DFT results

r2SCAN predicts that V5Mn2Zn3 [Pmm2] has an enthalpy of formation of -0.11 eV/atom.

r2SCAN gives CaZr5C3 [P1] an enthalpy of formation of -0.68 eV/atom.

r2SCAN predicts that PdGa [Pnma] (NM calculation) has an enthalpy of formation of -0.56 eV/atom. In the lab, PdGa (P213) shows a formation enthalpy of -143 kJ/mol (give or take 0.024, by high-temperature direct synthesis calorimetry).

PBEsol gives NbMn4Al8 [I4/mmm] an enthalpy of formation of -0.24 eV/atom.